DFT results

crystal & space group & case & method & volume [Å³ per atom] & measured \\
\hline
perovskite caesium cadmium fluoride & - & - & r2SCAN & 18 & - \\
Al₃CuTi₂ & Cm, #8 & (010) biaxial strain, ε = +1.5% & MACE-MPA-0 (machine-learned potential) & 15 & - \\
Rh₂CuN₂Cl₂ & R3m, #160 & (112̄0) biaxial strain, ε = +2.25% & PET-OMAD-S (machine-learned potential) & 14 & - \\
fresnoite (TiBa₂Si₂O₈) & - & (100) biaxial strain, ε = -1.5% & PET-MAD-S 1.6 (machine-learned potential) & 14 & unstrained TiBa2Si2O8 (P4bm): volume 14.57 Å³/atom (diffraction) \\